Computed values

enargite-type copper selenophosphate, under biaxial strain of -1% in the (001) plane | DFT (PBEsol) (remark: doubtful: the gap is so narrow that the bands may be crossed or inverted) | computed band gap: 0.04 eV; vs experiment: unstrained Cu3PSe4 (Pmn21): band gap 1.35 eV (optical band gap)
AlAsSSe3 (No. 1) | HISS | computed band gap: 2.42 eV
Ti3NbAl8 (Cm) | hybrid DFT (HSE06) | computed band gap: 0.00 eV
ScSF (Pmmn) | TPSS | computed band gap: 1.81 eV